Computed values

| Formula | Space group | Case | Functional | Remark | Result | lab value |
|---|---|---|---|---|---|---|
| LaCuAsCl | R3m | - | PET-MAD-S 1.6 (machine-learned potential) | without LO-TO splitting | highest phonon wavenumber at q = 0 (without LO–TO splitting) 318 1/cm | - |
| RbNaPb2Cl6 | P4/mmm | external pressure of 1.5 GPa | DFT (LDA) | - | volume change -4.643 % | - |
| ScLuAl2O6 | R3 | on the lattice of ScGaAl2O6 | DFT-PBE | - | CBM effective mass 2.62 m_0 | - |
| PbHfO2S | P4/mmm | external pressure of 3 GPa | DFT-PBE | - | atomic volume 17 A^3/atom | - |
| Li6O2ClBr | P4/mmm | - | DFT-PBEsol | - | atomic volume 12 A^3/atom | - |
| titanium dioxide(B) | C2/m | ε_[010] = +1.5%, uniaxial | Buckingham (force field) | - | atomic volume 12 A^3/atom | unstrained TiO2 (P42/mnm): volume 10.41 Å³/atom (diffraction) |
| Rb6InAlO6 | Cm | - | DFT (LDA) | - | atomic volume 19 A^3/atom | - |
| NiCuBC | Amm2 | - | PET-OMat-S (machine-learned potential) | - | minimum optical phonon frequency ω_min at the Γ point (imaginary modes negative) 135.2 1/cm | - |
| YZn2 | Fd-3m | - | DFT (r2SCAN) | - | atomic volume 19 A^3/atom | - |
| AgCu7O4 | P2/m | - | DFT (r2SCAN) | - | atomic volume 13 A^3/atom | - |
| HfWO5 | Pmn21 | at 10 GPa | DFT-PBE | - | atomic volume 14 A^3/atom | - |
| ZnGeCl6 | - | two-dimensional (2D) nanosheet | DFT (LDA) | doubtful | CBM effective mass 2.46 m_0 | - |
| TiGeO4 | P21/c | -4.5% uniaxial strain along [100] | rev-vdW-DF2 | - | atomic volume 10 A^3/atom | - |
| Cd2ZnTe3 | I-4m2 | -2% biaxial strain in the (001) plane | Stillinger-Weber (force field) | - | E_strained − E_unstrained 5.712 meV per atom; average in-plane normal stress (+ tensile, − compressive) -1.442 GPa | - |
| NiCu4Zn5 | P4/mmm | -0.8% biaxial strain in the (001) plane | DFT-PBE | - | atomic volume 13 A^3/atom | - |
| Sc4Ga3AlN8 | P-4 | - | PET-MAD-S 1.6 (machine-learned potential) | - | minimum optical phonon frequency ω_min at the Γ point (imaginary modes negative) 142.7 1/cm | - |
| WO3 | Pm-3m | +1.5% biaxial strain in the (110) plane | SevenNet-0 (machine-learned potential) | - | atomic volume 15 A^3/atom | unstrained WO3 (P21/c): volume 13.24 Å³/atom (diffraction) |
| Sc3GaO6 | R3 | - | DFT (LDA) | - | CBM effective mass 1.70 m_0 | - |
| Hf2Zr2Se4Te3S | - | two-dimensional (2D) nanosheet, -2% uniaxial strain along the shortest lattice vector | DFT-PBEsol | doubtful | E_vac − EF 5.0 eV | - |
| PtAu | P4/mmm | - | DFT-PBEsol | - | length of lattice vector a 2.812 Å; c lattice constant 4.032 Å; mass density 20.42 g/cm^3; mean distance to the closest neighbouring atom 2.812 Å; shortest Au–neighbor distance in the first coordination shell 2.812 Å; longest Au–neighbour distance in the first coordination sphere 2.832 Å | - |
| Co3Ni4Cu | P4mm | ε_[100] = -2%, uniaxial | DFT-PBE | - | atomic volume 11 A^3/atom | - |
| PbGe4 | I-4m2 | - | PW91 | doubtful | density of states N(E) averaged over approximately EF ± 0.2 eV 0.149 states/eV per atom | - |
| wurtzite indium phosphide | P6_3mc | - | MACE-MPA-0 (machine-learned potential) | - | atomic volume 27 A^3/atom | InP (F-43m): volume 25.03 Å³/atom (diffraction) |
| full-Heusler MnCo2Sb | - | - | WC | - | ⟨vF⟩ 3.416 10⁵ m/s; maximum local spin moment 3.303 Bohr magnetons | - |